Computed values

Crystal; Space group; System; Theory; Remark; WF [eV]; experiment
Ga₂InAu₂; -; thin film exposing the (0001) face, roughly 13 angstroms thick, using the ordered phase's crystallographic axes, outermost gallium atoms replaced by germanium; LDA; -; 4.57; -
hexagonal Sn₂Mo; P6₂22, #180; (0001) face, d_slab = 4.9 Å; PBEsol; -; 4.32; -
indium; -; thin film exposing the (001) face, ≈12-Å-thick layer; PBE; -; 3.78; -
tetragonal Ta₂Zr; I4/mmm, #139; (100) face, d_slab = 5.0 Å; PBEsol; -; 3.64; -
CrB-type scandium monosilicide; -; (001) face, d_slab = 5.5 Å; PBEsol; -; 3.71; -
L11 CuNi; R3̄m, #166; (101̄0) face, d_slab = 5.0 Å; optB88-vdW; -; 4.84; -
rhombohedral HfTi₃CN₃; R3m, #160; (112̄0) face, d_slab = 6.2 Å; PBE; -; 3.42; -
tetragonal MoTiN; I4₁md, #109; (110) face, d_slab = 7.4 Å; LDA; -; 3.80; -
4H-copper; -; (0001) face, d_slab = 6.2 Å; RPBE; -; 4.70; Cu (Fm-3m): work function 4.7 eV (approximate value, photoelectric)
orthorhombic Al₃CoTaTi; Amm2, #38; (010) face, d_slab = 5.6 Å; LDA; doubtful; 3.92; -
orthorhombic carbon; Fmmm, #69; two-dimensional structure, 5 ML; rSCAN; -; 4.36; C (graphene, P63/mmc): work function 4.34 eV (monolayer, film)
Al₃Zn₂; -; thin film exposing the (010) face, roughly 14 Å in thickness, a {110} face of the cubic parent, outermost aluminum substituted with indium; PBEsol+D3(BJ); -; 4.02; -
hexagonal lutetium; P6₃/mmc, #194; (0001) face, d_slab = 10.7 Å; LDA; -; 3.63; Lu (hcp, P63/mmc): work function 3.3 eV
trigonal WHfC; P3m1, #156; (112̄0) face, d_slab = 4.6 Å; r2SCAN; -; 3.47; -
B1 hafnium nitride; -; (001) face, d_slab = 9.0 Å; PBEsol; -; 2.29; HfN (Fm-3m): work function 3.7 eV
monoclinic InScYN₃; C2/m, #12; (100) face, d_slab = 4.9 Å; r2SCAN; -; 3.09; -